Computed values

Q: What does r2SCAN+U give for Fe3SbAs2O12 (P21/c)?
A: The formation enthalpy is -1.56 eV atom⁻¹.

Task: estimate the r2SCAN+rVV10 result for LiAgF4 (P21/c).
Answer: total magnetic moment per atom 0.00 μ_B/atom

Q: What does LDA against the same mixture give for Li₁₀Cu₂BN₅ (R3̄m) (compare: mixture)?
A: The E(compound) − E(competing-phase mixture) in DFT-LDA is 43 meV/atom.

Q: What does hybrid DFT (HSE06) give for ZnGe₂P₂ (P1)?
A: The computed minimum direct band gap is 1.67 eV.

Q: What does r2SCAN+U+rVV10 give for Cs₂MnCl₅ (P4/mmm)?
A: The V/N is 32.3 Å³ per atom.

Q: What does HSEsol give for InOCl (Pmmn)?
A: The formation enthalpy is -1.53 eV atom⁻¹.

Q: What does r2SCAN+D4 give for lanthanum oxide iodide (LaOI) (P4/nmm)?
A: The total magnetic moment per atom is 0.00 μ_B/atom.

Task: estimate the DFT (r2SCAN) result for Rb₄Ni₃RhO₈ (Amm2).
Answer: ρ_calc 3.92 g/cm³, signed distance to the hull of all other phases (positive above) 59 meV/atom and cohesive energy of the solid 4.07 eV atom⁻¹

Q: What does DFT (r2SCAN) give for Th3CdN (Pm-3m)?
A: The shear modulus G is 47 GPa and the Young's modulus of elasticity is 120 GPa.

Task: estimate the DFT (r2SCAN) result for neodymium oxysulphide (Nd₂O₂S) (P3̄m1).
Answer: formation enthalpy -3.38 eV atom⁻¹
In experiments on it, the formation enthalpy is -1734 kJ/mol (powder, average of compiled experimental values).

Task: estimate the DFT (r2SCAN) result for Cu₃CdMn₄O₁₂ (Im3̄).
Answer: total magnetic moment per atom 0.45 μ_B/atom

Q: What does hybrid DFT (HSE06) give for Cu₃AlS₄ (P3m1)?
A: The computed band gap E_g is 0.00 eV.

Q: What does DFT (r2SCAN) give for TiRhAs (F4̄3m)?
A: The V/N is 16.7 Å³ per atom.
When TiRhAs (Pnma) is measured, the volume is 14.88 Å³/atom (diffraction).

Task: estimate the DFT (PBE) result for URe₂ (Cmcm).
Answer: maximum on-site magnetic moment 0.32 Bohr magnetons, J_s 0.07 T, absolute spin polarisation at the Fermi level 14 % and lowest energy among non-FM spin configurations, referenced to FM 2 meV per magnetic atom

Task: estimate the DFT (r2SCAN) result for LiIrP₂ (P6₃/mmc).
Answer: total magnetic moment per atom 0.00 μ_B/atom

Q: What does DFT (PBE) give for zincochromite (zinc chromite)?
A: The ρ_calc is 5.27 g/cm³, the signed distance to the hull of all other phases (positive above) is -50 meV/atom and the cohesive energy of the solid is 4.99 eV atom⁻¹.
In experiments on ZnCr2O4 (Fd-3m), the density is 5.3 g/cm³ (spinel).

Task: estimate the r2SCAN+rVV10 result for lithium metaborate (LiBO₂) (C2/c).
Answer: ρ_calc 2.44 g/cm³, signed distance to the hull of all other phases (positive above) 52 meV/atom and cohesive energy of the solid 5.96 eV atom⁻¹
When LiBO2 (P21/c) is measured, the density is 2.18 g/cm³.

Q: What does DFT (r2SCAN) give for Ca₃SnH₂ (Cmcm)?
A: The V/N is 21.9 Å³ per atom.
Measurements on it find a volume of 21.93 Å³/atom (296 K, diffraction).

Task: estimate the DFT (r2SCAN) result for RbPaSe₃ (Pm3̄m).
Answer: computed band gap E_g 1.07 eV

Task: estimate the r2SCAN+rVV10 result for Mg₂CdSb₂ (P3̄m1).
Answer: total magnetic moment per atom 0.00 μ_B/atom

Q: What does DFT (r2SCAN) give for Rb₄Fe₁₀O₁₇ (P1̄)?
A: The formation enthalpy is -1.69 eV atom⁻¹.

Task: estimate the DFT (r2SCAN) result for Rb₂Ag₂Ni(CN)₄ (C2/m).
Answer: ρ_calc 3.70 g/cm³, signed distance to the hull of all other phases (positive above) 245 meV/atom and cohesive energy of the solid 4.71 eV atom⁻¹

Task: estimate the DFT (r2SCAN) result for rock salt barium monotelluride.
Answer: formation enthalpy -2.12 eV atom⁻¹
Measurements on BaTe (Fm-3m) find a formation enthalpy of -64.4 kcal/mol (298 K).

Q: What does DFT (r2SCAN) give for Cu4O3 (I41/amd)?
A: The computed minimum direct band gap is 0.72 eV.
In the lab, Cu4O3 (tetragonal paramelaconite, I41/amd) shows a smallest direct gap of 1.65 eV (film, UV-vis transmittance and reflectance).